With DFT-HSE06, we obtain for F3Ge (space group Fm-3m, no. 225) a calculated minimum direct energy gap of 5.807 eV.

Measurements on FNa (NaCl structure, Fm-3m) find a band gap of 11.6 eV. Calculations on FNa (space group I4/mmm, no. 139) with HISS yield a calculated minimum direct energy gap of 8.442 eV.

Calculations on In2GaAlAs4 (space group R3m) with DFT-HSE06 yield a calculated minimum direct energy gap of 0.786 eV.

In the lab, unstrained CdTe (zincblende, F-43m) shows a band gap of 1.43 eV (298 K). Calculations on sphalerite-type CdTe (+2% biaxial strain in the (111) plane, other dimensions held) with DFT-r2SCAN yield a calculated minimum direct energy gap of 0.969 eV.

With DFT-PBEsol, we obtain for RbLiTeBr6 (space group P312) a calculated minimum direct energy gap of 2.607 eV.

With DFT-HSE06, we obtain for Mg2RaS2Se (space group Immm, no. 71) a calculated minimum direct energy gap of 3.175 eV.

With DFT-r2SCAN, we obtain for ordered GaP0.6Sb0.4 (space group I-4m2, no. 119) a calculated minimum direct energy gap of 0.793 eV.

With r2SCAN50, we obtain for alpha-O3SiSr (space group C2/c, no. 15) (+1.6% biaxial strain in the (100) plane, other dimensions held) a calculated minimum direct energy gap of 9.552 eV.

Calculations on ordered GaTe0.5S0.5 (space group P-3m1, no. 164) (+2.25% shear strain between [1-100] and [0001]) with HSE06+D3 yield a calculated minimum direct energy gap of 1.511 eV, an energy relative to the unstrained structure of 0.124 meV atom⁻¹ and a shear stress of 0.161 GPa.

With HSE12+SOC, we obtain for BaSe6SrY2 (space group Cm, no. 8) a calculated minimum direct energy gap of 3.277 eV.

With DFT-r2SCAN, we obtain for ordered BaSe0.5Te0.5 (space group R-3m, no. 166) (on the lattice of Pb2SeTe) a calculated minimum direct energy gap of 1.748 eV.

Calculations on Bi2O6Sr (space group P-31m, no. 162) (at 12 GPa) with SCAN yield a calculated minimum direct energy gap of 2.235 eV.

Measurements on unstrained BaSe3 (P-421m) find a smallest direct gap of 1.7 eV (powder, optical absorption edge). Calculations on BaSe3 (space group P-42_1m, no. 113) (+3.6% uniaxial strain along [100]) with DFT (LDA) yield a calculated minimum direct energy gap of 0.778 eV.

In the lab, unstrained Cu2Sn0.5Si0.5S3 (alloy, Cc) shows a band gap of 1.4 eV. Calculations on Cu4SnSiS6 (space group Cm) (-2.4% biaxial strain in the (001) plane) with TASK yield a calculated minimum direct energy gap of 1.038 eV.

Calculations on As3CsMg4 (space group P4/mmm, no. 123) with vdW-DF3-opt1 yield a calculated minimum direct energy gap of 1.256 eV.

With DFT-HSE06, we obtain for Br6Rb3Y (space group R-3, no. 148) (on the lattice of Rb3ScBr6) a calculated minimum direct energy gap of 5.659 eV.

With DD-r2SCANH, we obtain for O6Sc2SnZn (space group R3, no. 146) a calculated minimum direct energy gap of 5.873 eV.

Calculations on MgSr4Te5 (space group I4/mmm, no. 139) with AM05 yield a calculated minimum direct energy gap of 1.543 eV.

Calculations on alpha-NaFeO2-type HfN2Sr (space group R-3m, no. 166) with DFT-PBEsol yield a calculated minimum direct energy gap of 0.740 eV.

Calculations on marcasite FeS2 (space group Pnnm, no. 58) (at 2 GPa) with DFT (LDA) yield a calculated minimum direct energy gap of 1.240 eV.

With SCAN+rVV10, we obtain for ordered Ga0.5Al0.5N (space group R-3m, no. 166) (+2.25% uniaxial strain along [0001], other dimensions held) a calculated minimum direct energy gap of 2.881 eV.

Calculations on Pb2SnSrTe4 (space group P2/m, no. 10) (on the lattice of CaPb2SnTe4) with r2SCAN+SOC (remark: doubtful: the gap is so narrow that the bands may be crossed or inverted) yield a calculated minimum direct energy gap of 0.145 eV.

When unstrained BeSe (zincblende, F-43m) is measured, the smallest direct gap is 5.5 eV (direct gap at zone centre). Calculations on zinc-blende BeSe (space group F-43m) (+3% shear strain between [001] and [110]) with DFT-HSE06 yield a calculated minimum direct energy gap of 5.173 eV.

With DFT-HSE06, we obtain for ordered AlP0.5Sb0.5 (space group R3m, no. 160) (at 3 GPa) a calculated minimum direct energy gap of 1.188 eV.

Measurements on Al2O3 (corundum (alpha), R-3c) find an optical gap of 8.8 eV (300 K, optical spectroscopy). With r2SCAN+D3(BJ), we obtain for Al2O3 (space group P63/mmc) a calculated minimum direct energy gap of 5.311 eV.

With DFT (LDA), we obtain for Cl4In2RbTl (space group P2/m, no. 10) (+1.2% biaxial strain in the (010) plane) a calculated minimum direct energy gap of 1.636 eV.

Calculations on Pb2SnTe4Zn (space group Pm, no. 6) with DFT-PBEsol yield a calculated minimum direct energy gap of 0.763 eV.

With r2SCAN+D3(BJ)-ATM, we obtain for BaF6Ta2 (space group P-31m, no. 162) a calculated minimum direct energy gap of 0.432 eV.

Calculations on Cl6LiRb2Tl (space group Fm-3m, no. 225) with HSEsol+SOC yield a calculated minimum direct energy gap of 2.789 eV.

Calculations on Ag3K3P2 (space group R-3m, no. 166) with r2SCAN-L yield a calculated minimum direct energy gap of 1.361 eV.

Calculations on Sr2STe (space group R-3m) with DFT-PBEsol yield a calculated minimum direct energy gap of 2.124 eV.

With DD-RSH-CAM, we obtain for Ca2F6Hg (space group Immm, no. 71) (+2.4% biaxial strain in the (001) plane) a calculated minimum direct energy gap of 8.756 eV.